First-principles data

With revPBE, we obtain for Sn5SSe2Te2 (space group No. 44) a heat of formation of -0.38 eV/atom.
Calculations on cuprostibite (Cu2Sb) (-0.75% biaxial strain in the (001) plane) with DFT (PBE) yield a strain along the (001) plane normal of 0.643 %.
Calculations on AlScSi2O7 (space group No. 5) with DFT (PBEsol) yield an electron effective mass of 1.39 m_e.
With DFT-LDA, we obtain for TiNbSr2O6 (space group No. 123) (+3% biaxial strain in the (100) plane) an average volume per atom of 12.7 A^3/atom.
Calculations on Sn2Cs2Cl3Br3 (space group No. 99) (+1.6% uniaxial strain along [100]) with SevenNet-l3i5 (machine-learned potential) yield an average volume per atom of 38.7 A^3/atom.
With rVV10, we obtain for TaVSn2S6TeSe (space group P3m1) (+2.4% biaxial strain in the (0001) plane) a density of states within about 0.4 eV of the Fermi energy of 0.436 states/eV per atom, a spin polarization near the Fermi level of 37.74 %, a largest single-site spin moment (m_max) of 1.210 μB, a strain energy of 10.69 meV atom⁻¹ and a mean biaxial stress (tension positive) of 2.894 GPa.
With r²SCAN+rVV10, we obtain for PbGe2C (space group P3m1) (at 6 GPa) a density of states within about 0.2 eV of the Fermi energy of 0.403 states/eV per atom and a mean magnitude of the group velocity on the Fermi surface of 8.166 10⁵ m/s.
Calculations on Sc3GaO6 (space group No. 146) (+1% biaxial strain in the (0001) plane) with PET-OMAD-S (machine-learned potential) yield a strain energy of 2.573 meV atom⁻¹ and a mean biaxial stress (tension positive) of 3.736 GPa.
Calculations on AlPSe3 (space group No. 148) with rev-vdW-DF2 yield a density of states within about 0.2 eV of the Fermi energy of 0.550 states/eV per atom.
Calculations on SiSn (space group Cm) (+1% biaxial strain in the (001) plane) with DFT (PBEsol) yield a cell length a of 14.13 Å, a cell parameter along the b axis of 4.257 Å, a lattice constant c of 7.311 Å, a D_calc of 4.509 g/cm3, an average nearest-neighbor distance of 2.520 Å and a d_min(Sn–first shell) of 2.589 Å.
Calculations on NiFe4 (space group No. 139) with DFT (PBE) yield an average volume per atom of 11.5 A^3/atom.
With DFT (PBE), we obtain for ZnCdF4 (space group No. 141) a cell length a of 5.310 Å, a lattice constant c of 10.52 Å, a D_calc of 5.682 g/cm3 and an average nearest-neighbor distance of 2.259 Å.
With MEAM (force field), we obtain for Cu2Co3 (space group No. 12) an average volume per atom of 11.6 A^3/atom.
With SevenNet-0 (machine-learned potential), we obtain for Zr3NbO8 (space group Pmm2) an average volume per atom of 11.6 A^3/atom.
In the lab, HfO2 (phase not stated) at ambient pressure shows a smallest direct gap of 5.9 eV. Calculations on c-HfO2 (at 3 GPa) with HSE06@PBE yield a calculated lowest direct bandgap of 5.633 eV.
With DFT (PBEsol), we obtain for SnZnO3 (space group No. 8) a heat of formation of -1.45 eV/atom.
With MACE-MPA-0 (machine-learned potential), we obtain for PtCo2Ru2Si10 (space group No. 160) an average volume per atom of 14.5 A^3/atom.
With DFT (PBEsol), we obtain for Fe3Cr3Ge2 (space group No. 38) a net spin moment of 0.77 μB per atom.
Calculations on WTaS2Se2 (space group No. 156) with DFT-LDA yield a density of states within about 0.4 eV of the Fermi energy of 0.354 states/eV per atom.
With PBE+U, we obtain for CrCu2Sr2O5 (space group No. 71) a largest single-site spin moment (m_max) of 3.510 μB.
With GLLB-SC, we obtain for Li8HfO6 (space group R-3) (+1% uniaxial strain along [0001]) an orientationally averaged effective hole mass (harmonic average) of 1.844 m_e.
Calculations on a sheet of CuSnO2 (+0.8% uniaxial strain along a shortest lattice vector) with DFT (PBEsol) (remark: doubtful) yield a density of states within about 0.2 eV of the Fermi energy of 0.264 states/eV per atom.
Calculations on SnSi4Ge5 (space group No. 119) (+1.5% biaxial strain in the (001) plane) with DFT (PBE) yield an average volume per atom of 23.8 A^3/atom.
Calculations on Sn2SiGe3 (space group No. 8) (+1% uniaxial strain along [010]) with GFN1-xTB (tight binding) yield an average volume per atom of 26.4 A^3/atom.
With r2SCAN meta-GGA, we obtain for Pb8Se7Te (space group No. 12) an average nearest-neighbor distance at the 6-coordinate Pb site of 3.112 Å.
Experiment gives NbGe2 (phase not stated) a band gap of 0 eV (metallic, no gap). Calculations on NbGe2 (space group No. 70) with DFT (PBE) yield a calculated electronic band gap of 0.00 eV.
Calculations on AlGa2As3 (space group No. 44) (-1.5% biaxial strain in the (001) plane) with PET-OMAD-S (machine-learned potential) yield an average volume per atom of 22.4 A^3/atom.
With revPBE, we obtain for Mn3Ba2As2O2 (space group No. 119) (-3% uniaxial strain along [110], other dimensions held) a net spin moment of 0.47 μB per atom.
With DFT (PBEsol), we obtain for Ti2Hf2C3N (space group No. 166) (+1% biaxial strain in the (0001) plane) a strain along the (0001) plane normal of -0.511 %.
Calculations on ReVS3Te (space group No. 156) (on the lattice of MoReS3Te) with PBE+D3(BJ) yield a density of states within about 0.2 eV of the Fermi energy of 0.701 states/eV per atom, a spin polarization near the Fermi level of -27.81 % and a largest single-site spin moment (m_max) of 0.619 μB.
When CrSBr (Pmmn) is measured, the ordered moment is 3.09 μB (for Cr, at 1.8 K, by neutron diffraction, on a powder). With LDA (VWN), we obtain for CrSBr (space group No. 59) a largest single-site spin moment (m_max) of 2.809 μB.
As measured, PtS2 (P-3m1) has a = 3.543, c = 5.039 Å (Cd(OH)2 type, 293 K, X-ray powder diffraction) and a density of 7.66 g/cm³ (298 K). With PBE+D3(BJ), we obtain for PtS2 (space group No. 164) a cell length a of 3.579 Å, a lattice constant c of 4.664 Å, a D_calc of 8.316 g/cm3 and an average nearest-neighbor distance of 2.392 Å.